A neutral Sn interstitial in Si<sub>3</sub>Sn (Pmma) (32-atom simulation cell, Si-rich chemical potentials) was studied in PBEsol (remark: doubtful: it includes the strain energy of another functional's geometry), where its E<sub>f</sub> equals 1.27 eV. Within PBE, the NbP(11-20) surface (P-6m2) (11.6 Å thick film) is found to have a mean density of states in a window of roughly ±0.2 eV centred on E<sub>F</sub> of 0.539 states/eV per atom. A (0001) film of ThCd3 (about 10 Å thick, with Hg for the outermost Cd) was studied in PBEsol, where its vacuum work function equals 3.58 eV. Within LDA, a neutral Ti-site vacancy in Si<sub>4</sub>TiV (P2/c) (24 atoms/cell) is found to have a mean density of states in a window of roughly ±0.4 eV centred on E<sub>F</sub> of 0.345 states/eV per atom. Within SevenNet-l3i5 (machine-learned potential), WMoSi4 (Cmmm) is found to have a G<sub>H</sub> of 99.24 GPa and an E<sub>VRH</sub> of 257.9 GPa. the aragonite-type CO<sub>3</sub>Sr(001) surface (4.3 Å thick film) was studied in PBE, where its average nearest-neighbor distance equals 1.531 Å, its slab thickness between the outermost nuclei equals 3.811 Å and its shortest nearest-neighbor distance equals 1.296 Å. The (010) surface of AgCu2Sn (P21/m) (4.3 Å film) was studied in LDA, where its calculated E<sub>gap</sub> equals 0.00 eV. A neutral P vacancy in chalcopyrite ZnGeP2 (I-42d) (32-atom cell) was studied in r2SCAN, where its average outward relaxation of the first-neighbor shell around the defect equals 0.060 Å and its displacement d<sub>max</sub> of the most displaced host atom equals 0.398 Å. Within PBEsol, an Al substitutional on Ge in GeSi<sub>7</sub> (R3) (1 of 4 replaced) is found to have a mean density of states in a window of roughly ±0.4 eV centred on E<sub>F</sub> of 0.146 states/eV per atom. CaHf<sub>2</sub>O<sub>6</sub>Pb (I-42m) was studied in SevenNet-l3i5+D3(BJ) (machine-learned potential), where its mean atomic volume equals 13.4 Å3/atom. BiO<sub>4</sub>S<sub>2</sub>Sc<sub>3</sub> (Amm2) was studied in MACE-MPA-0 (machine-learned potential), where its mean atomic volume equals 15.1 Å3/atom. the LaNiSi<sub>2</sub>(001) surface (Cmcm) (4.1 Å thick film) was studied in r2SCAN+rVV10, where its vacuum work function equals 3.75 eV. the LuSi<sub>2</sub>(11-20) surface (P6/mmm) (6.1 Å thick film) was studied in PBEsol, where its mean density of states in a window of roughly ±0.2 eV centred on E<sub>F</sub> equals 0.366 states/eV per atom. Within PBE, alpha-GeTe (R3m) is found to have a lattice parameter a of 4.218 Å, a c of 10.85 Å, a D<sub>calc</sub> of 5.969 g/cm³, an average nearest-neighbor distance of 2.847 Å and a mean separation ⟨d⟩ between tellurium and its 3 closest neighbors of 2.847 Å. Experiment gives GeTe (R3m) a = 4.163 Å (powder X-ray diffraction) and a density of 6.14 g/cm³. A sheet of GeSSe (P2/m) (3-layer stack) was studied in PBE+D3(BJ), where its vacuum work function equals 5.67 eV. CoMn<sub>3</sub>Ni<sub>2</sub>Pt<sub>2</sub> (C2/m) was studied in SevenNet-0 (machine-learned potential) (remark: doubtful: it relaxed to a cell whose proportions differ from the given one's by over 8%), where its mean atomic volume equals 13.3 Å3/atom.